Calculated properties

1. rhombohedral Mg2STe6Zn5 [R3m]: PBEsol lowest optical phonon frequency at Γ (imaginary shown as negative) 19.26 1/cm
2. cubic perovskite CaO3Sn: HISS computed energy band gap 4.99 eV [expt.: CaO3Sn (Pnma): band gap 4.4 eV (powder, diffuse reflectance)]
3. tetragonal GeNi [P4/nmm], cell parameters taken from NiSi: LDA (remark: without LO-TO splitting) highest optical phonon frequency at Γ 347 1/cm
4. orthorhombic ordered Ge1.5Si1.5C [Pmm2], under 6 GPa pressure: SevenNet-0 (machine-learned potential) (remark: doubtful: it relaxed to a cell whose proportions differ from the given one's by over 8%) lowest optical phonon frequency at Γ (imaginary shown as negative) 80.89 1/cm
5. tetragonal AuCa2Sr [P4mm]: LDA atomic volume 31.9 Å3/atom
6. NaCl-type RaS: r2SCAN+rVV10 computed energy band gap 2.68 eV
7. cubic BiInO2Y6 [Fm-3m], uniaxial [110] strain of +1%, laterally clamped: PBEsol DOS within ~0.2 eV of EF 0.898 states/eV per atom, strain-induced change in total energy 0.891 meV/atom, uniaxial stress σ (positive in tension) 1.256 GPa
8. monoclinic CdS4Te2Zn5 [Cm]: r2SCAN+rVV10 (remark: doubtful) direction-averaged hole mass mh (harmonic mean) 0.409 m_0
9. MgLa2TiO6 [C2/m]: r2SCAN0 computed energy band gap 6.13 eV
10. hexagonal PRh [P63/mmc]: PBEsol atomic volume 14.2 Å3/atom
11. trigonal F6Li2Si [P-31m]: vdW-DF2 formation energy per atom -3.29 eV atom⁻¹ [expt.: F6Li2Si (P321): formation enthalpy -2880 kJ/mol (298.15 K)]
12. K5RbTe2F2 [I4/mmm]: r2SCAN mean electronic dielectric constant ε∞ 3.368, directionally averaged long-wavelength refractive index 1.835, linear birefringence (e-ray index minus o-ray index) -0.001
13. cubic Hf2MoPt [Fm-3m]: TM atomic volume 17.5 Å3/atom
14. hexagonal CaPPt [P63/mmc]: r2SCAN C33 115.6 GPa, C44 34.73 GPa, Poisson's ratio from the Hill-averaged bulk and shear moduli 0.329, longitudinal wave velocity of the polycrystalline aggregate 4.570 km s⁻¹, polycrystalline shear wave velocity 2.308 km s⁻¹, Debye temperature from elastic constants 283.8 K
15. rhombohedral As2Ga2MgO7 [R32]: DD-RSH-CAM computed energy band gap 6.86 eV
16. triclinic Al3AsInN2P [P1]: LDA atomic volume 15.8 Å3/atom
17. rock-salt NZr, under biaxial strain of -2.4% in the (111) plane: LAK DOS within ~0.2 eV of EF 0.318 states/eV per atom, average vF 10.12 10⁵ m/s, half-trace of the in-plane stress tensor (compression negative) -10.94 GPa
18. TiPtSe3Te [P3m1], on the lattice of HfPtSe3Te: vdW-DF2 DOS within ~0.2 eV of EF 0.550 states/eV per atom
19. NbCr2Si [Ama2]: HSE06 computed energy band gap 0.00 eV
20. Ga2Al3P3As2 [R3m], +0.5% biaxial strain in the (0001) plane: r2SCAN relative change in the (0001) interplanar spacing -0.232 %
21. trigonal HfS5SeZr2 [P3m1]: rev-vdW-DF2 atomic volume 22.8 Å3/atom
22. trigonal GaIn2SeTe2 [P-3m1]: LDA computed energy band gap 0.00 eV
23. orthorhombic Ba2NaSr [Cmmm]: r2SCAN DOS within ~0.2 eV of EF 1.288 states/eV per atom, average vF 2.578 10⁵ m/s, unscreened plasma energy averaged over polarisation directions 2.575 eV, bulk resistivity × MFP, directional mean 26.73 10⁻¹⁶ Ω m²
24. ZnSiN2 [I-42d]: PBEsol me* 0.35 m_0